With r²SCAN, we obtain for anti-CdI2-type Ag2F (remark: without LO-TO splitting) a maximum zone-center phonon frequency (no LO-TO splitting) of 261 cm⁻¹.
Calculations on B1 TiC with GGA-PBEsol (remark: without LO-TO splitting) yield a maximum zone-center phonon frequency (no LO-TO splitting) of 542 cm⁻¹.
With PET-OMAD-S (machine-learned potential), we obtain for YHg in Pm-3m (remark: without LO-TO splitting) a maximum zone-center phonon frequency (no LO-TO splitting) of 100 cm⁻¹.
With GGA-PBEsol, we obtain for rocksalt RbBr in Fm-3m (remark: without LO-TO splitting) a maximum zone-center phonon frequency (no LO-TO splitting) of 86 cm⁻¹. Measurements on RbBr (Fm-3m) find a highest zone-centre phonon of 88 cm⁻¹ (film, far-infrared transmission).